When Ag2CdSiS4 in #121 is calculated with SCAN+rVV10, the calculated band gap is 1.31 eV. Experimentally, Ag2CdSiS4 (Pmn21) has a band gap of 2.56 eV (powder, diffuse reflectance).